DFT results

- K₂HOCl in #11: HISS calculated band-gap energy 6.28 eV
- Al₂S₂Te in #12: rev-vdW-DF2 calculated band-gap energy 0.46 eV
- hexagonal gallium phosphide: DFT-LDA calculated band-gap energy 1.23 eV [experimental value: GaP (P63mc): band gap 2.19 eV (nanostructure, film, 10 K, photoluminescence excitation)]
- Ba₂H₃I in #164, Sr_Ba defect, doped with 5.56% strontium: r²SCAN50 calculated largest eigenvalue gap in the neighborhood of the Fermi level 5.627 eV, calculated E_gap (HOMO-LUMO) 5.627 eV
- Al₂Cs₂P₂S in #12, (010) slab, t_film = 5.9 Å: DFT (r2SCAN) calculated minimum vertical band gap 1.790 eV
- FeNi2 in P-62m, (10-10) surface, 5.9 Å film: DFT (r2SCAN) electronic density of states near the Fermi level (within about 0.2 eV) 0.899 states/eV per atom, spin polarization near the Fermi level -69.12 %, largest single-site spin moment (m_max) 3.101 μB
- Co₄Nb₂ZrGe₄ in #71: SG4 (remark: doubtful: it includes the strain energy of another functional's geometry) enthalpy of mixing ΔH_mix from the Immm end members Nb₃Co₄Ge₄ and Zr₃Co₄Ge₄ -17.63 meV/atom
- BiCuSF₂ in #63, (100) slab, t_film = 5.8 Å: DFT (r2SCAN) ionization energy 6.10 eV
- scheelite-type LuVO4 in I41/a, Ti substituting for Lu, 1 in 4: WC (remark: doubtful: it includes the strain energy of another functional's geometry) energy of substitution 2.94 eV
- NbMoWSe6 in Cm: TM calculated band-gap energy 0.00 eV
- HfCu2Si2 in I4/mmm, Zn substituting for Si, 1 in 10: DFT (r2SCAN) lattice parameter a 3.709 Å, unit-cell edge length c 10.22 Å, mean dopant-site bond length (CN = 5) 2.357 Å, volume change per atom 0.289 %
- Ru₄CrTi₃ in #123, V_Cr× defect, periodic cell with 32 atoms: DFT (PBEsol) average outward displacement of the defect's nearest neighbors -0.045 Å, largest displacement magnitude among host-lattice atoms 0.112 Å
- SnNiNb in #194, Zn_Sn defect, 1-in-12 replacement: DFT (r2SCAN) energy of substitution 0.04 eV
- ZrSrBa₅O₈ in #71: DFT (PBEsol) bulk modulus K 83 GPa
- YSc4Pd5 in P4/mmm, Au substituting for Pd (site 2 of 3), 1 in 20: r²SCAN+SOC electronic density of states near the Fermi level (within about 0.4 eV) 0.613 states/eV per atom
- AgW₃ in #221, vanadium atom occupying a tungsten lattice site, 1-in-24 replacement: hybrid DFT (HSE06) electronic density of states near the Fermi level (within about 0.4 eV) 0.470 states/eV per atom
- beta-iron monoboride in #62: PET-OMat-S (machine-learned potential) formation energy from the elements -0.37 eV atom⁻¹ [experimental value: formation enthalpy -72.8 kJ/mol, or -0.377 eV/atom (orthorhombic, 298 K)]
- RbAuI4O12 in C2, Sn substituting for I (site 1 of 2), 1 in 8: hybrid DFT (HSE06) (remark: doubtful: it includes the strain energy of another functional's geometry) energy of substitution -0.88 eV
- Gd₂GeO₅ in #14, Ta_Ge defect, 1-in-4 replacement: hybrid DFT (HSE06) calculated largest eigenvalue gap in the neighborhood of the Fermi level 5.208 eV, calculated E_gap (HOMO-LUMO) 0.000 eV
- ScPdAg in I4mm: DFT (PBEsol) electronic density of states near the Fermi level (within about 0.4 eV) 0.548 states/eV per atom
- Pt12SiGe3 in Cm: DFT (r2SCAN) atomic volume 15.3 Å^3/atom
- Ruddlesden-Popper Sr2TiO4 in I4/mmm, (001) surface, 18.8 Å film: PBEsol+U (remark: doubtful: it includes the strain energy of another functional's geometry) surface energy per unit area 0.73 J/m^2
- LiH₄AsCO₃ in #14: rVV10 formation energy from the elements -0.98 eV atom⁻¹
- tetragonal potassium borohydride, (100) slab, t_film = 7.0 Å: hybrid DFT (HSE06) calculated minimum vertical band gap 6.226 eV